Computed values

compound  space group  system  experiment  functional  result
orthorhombic SiC  Pmn21  -  SiC (24-layer polytype, R3m): volume = 10.37 Å³/atom (diffraction)  r2SCAN  cell volume per atom 10 Å^3/atom
monoclinic Al2Ge2O7  C2/c  carriers: electrons  -  HSE06  smallest vertical energy difference, up to 5 eV, between the electron band and the next band near the conduction band edge in HSE06 1.97 eV